Computed values

zircon-type hafnium(IV) silicate, +1.5% uniaxial strain along [001], other dimensions held
functional: PBEsol
remark: without LO-TO splitting
highest-frequency Γ mode without LO–TO splitting: 991 cm-1
experiment: unstrained HfSiO4 (I41/amd): highest zone-centre phonon = 1022 cm⁻¹ (powder, Raman spectroscopy)

germanium disulphide (P3_121), +1.5% biaxial strain in the (0001) plane
functional: r2SCAN
remark: without LO-TO splitting
highest-frequency Γ mode without LO–TO splitting: 405 cm-1

Au4Nb (I4/m), -2.4% uniaxial strain along [001], other dimensions held
functional: HSE06
remark: without LO-TO splitting
highest-frequency Γ mode without LO–TO splitting: 173 cm-1

ordered Mg0.2Hg0.8S0.2Te0.8 (I-4m2), at 4.5 GPa
functional: r2SCAN
remark: without LO-TO splitting
highest-frequency Γ mode without LO–TO splitting: 297 cm-1

ordered In0.5Al0.5As0.5Sb0.5 (Pmm2)
functional: r2SCAN
remark: without LO-TO splitting
highest-frequency Γ mode without LO–TO splitting: 340 cm-1

ZrLaBa2O6 (C2/m)
functional: PBEsol
remark: without LO-TO splitting
highest-frequency Γ mode without LO–TO splitting: 673 cm-1

CuPd2Sc (P4/mmm)
functional: r2SCAN
remark: without LO-TO splitting
highest-frequency Γ mode without LO–TO splitting: 232 cm-1

GaBr2I (C2/m), at 1 GPa
functional: LDA
remark: without LO-TO splitting
highest-frequency Γ mode without LO–TO splitting: 313 cm-1